Computed values

When PdMnSeS3 (space group Cm, #8) (under uniaxial strain of -0.8% in the [010] direction) is calculated with SCAN+rVV10, the largest spin moment on one atom is 3.095 μB, the energy relative to the unstrained cell is 0.411 meV/atom and the uniaxial stress, positive in tension is -0.925 GPa. We ran r²SCAN on KLiVF6 (space group P312) and found that its largest spin moment on one atom is 0.970 μB. We ran BEEF-vdW on MnYCsCl6 (space group P312, #149) and found that its largest spin moment on one atom is 4.495 μB. When β-Ni2P2O7 is calculated with HSE06, the largest spin moment on one atom is 1.777 μB. When VCl3 (space group C2/c, #15) (under 2 GPa) is calculated with rev-vdW-DF2, the largest spin moment on one atom is 1.858 μB. When CrCaF6 (space group R-3, #148) is calculated with r²SCAN+SOC, the largest spin moment on one atom is 2.004 μB and the largest orbital moment on one atom, in size is 0.137 μB. We ran r²SCAN on VRbBr3 (space group P6_3/mmc, #194) (under uniaxial strain of -1.5% in the [1-100] direction) and found that its largest spin moment on one atom is 2.659 μB, its energy relative to the unstrained cell is 0.650 meV/atom and its uniaxial stress, positive in tension is -0.420 GPa. When unstrained VRbBr3 (P63/mmc) is measured, the ordered moment is 1.53 μB (for V, neutron diffraction). We ran r²SCAN on VCsAs2O7 (space group C2, #5) and found that its largest spin moment on one atom is 1.855 μB. When MoLi2Na2O4 (space group C2/m, #12) is calculated with HISS, the largest spin moment on one atom is 1.297 μB. When MnCsBr3 (space group P6_3/mmc, #194) ((0001) plane strained biaxially by +2%) is calculated with PBEsol+U (remark: not the ground state), the largest spin moment on one atom is 4.642 μB, the energy relative to the unstrained cell is 2.489 meV/atom and the mean in-plane stress, positive in tension is 0.579 GPa. When unstrained MnCsBr3 (CsNiCl3 type, P63/mmc) is measured, the ordered moment is 3.5 μB (for Mn, 4.5 K). We ran PBEsol+SOC on PuBr3-type NdBr3 and found that its largest spin moment on one atom is 2.878 μB and its largest orbital moment on one atom, in size is 1.464 μB. When V2MgO4 (space group I4_1/amd, #141) is calculated with CAM-B3LYP, the largest spin moment on one atom is 1.810 μB. Experiment gives it an ordered moment of 0.7 μB (for V, neutron diffraction). When MoCrF6 (space group R-3, #148) is calculated with r²SCAN, the largest spin moment on one atom is 2.830 μB. We ran vdW-DF2 on Ba2LaRuO6 (space group R-3) and found that its largest spin moment on one atom is 1.907 μB. As measured, Ba2LaRuO6 (P-1) has an ordered moment of 1.96 μB (powder, for Ru, neutron diffraction). When Co2Pt (space group Cmcm) (spins up-up-down-down) is calculated with PBEsol, the largest spin moment on one atom is 1.539 μB, the energy relative to the parallel start is 166.5 meV per Co atom and the density of states within about 0.4 eV of the Fermi level is 1.569 states/eV per atom. We ran r²SCAN+rVV10 on WMnSr2O6 (space group P2_1/c, #14) ((100) plane strained biaxially by +1.6%) (remark: not the ground state) and found that its largest spin moment on one atom is 4.322 μB, its energy relative to the unstrained cell is 4.942 meV/atom and its mean in-plane stress, positive in tension is 3.846 GPa. In experiments on unstrained WMnSr2O6 (P21/c), the ordered moment is 4.54 μB (for Mn, 2.4 K, neutron powder diffraction).